formula & space group & system & method & result & observed \\
\hline
zinc blende BP & F-43m, No. 216 & - & PBEsol+D3(BJ) & effective mass of electrons 0.31 m_e & electron mass 0.67 m_e (zincblende, 300 K) \\
ZrVN2 & R-3m, No. 166 & - & DFT (PBEsol) & calculated bandgap 0.00 eV & - \\
elpasolite Cs2AgSbCl6 & - & (111)-plane biaxial strain: +3.6% & GLLB-SC & harmonic average of the effective mass of holes over crystal directions 0.500 m_e & - \\
WC-type NbN & - & at 3 GPa & DFT (PBEsol) & N(E) within ~0.2 eV of EF 0.119 states/eV per atom; orientationally averaged unscreened plasma frequency 1.692 eV; in-plane Drude plasma frequency 1.806 eV; direction-averaged ρλ 55.39 10⁻¹⁶ Ω m²; in-plane ρλ product 49.59 10⁻¹⁶ Ω m²; ρλ figure of merit for c-axis transport 72.30 10⁻¹⁶ Ω m² & NbN (Fm-3m): plasma energy 10.6 eV (film, ellipsometry), plasma energy 9.15 eV (film, Drude-Lorentz fit to a published dielectric function) \\
InAlN2 & R-3m, No. 166 & shear strain of +2.25% between the [1-100] and [0001] directions & DFT (LDA) & calculated smallest valence-to-conduction band gap at the same k-point 2.019 eV & Al0.5In0.5N (alloy, wurtzite, P63mc): optical gap 2.56 eV (film, sputtered on sapphire, degenerate n-type 10^20-10^21 cm-3, Burstein-Moss shifted) \\
B2NP & P3m1, No. 156 & (0001)-plane biaxial strain: +0.75% & PET-OMat-S (machine-learned potential) & volume per atom 8.9 Å³/atom & - \\
Hf4C3N & Pm-3m, No. 221 & - & PET-OMAD-S (machine-learned potential) & incompressibility 240 GPa & - \\
niningerite (MgS) & - & +2% (001) biaxial strain, out-of-plane dimension fixed & GW (G0W0@PBE) & calculated bandgap 4.07 eV & - \\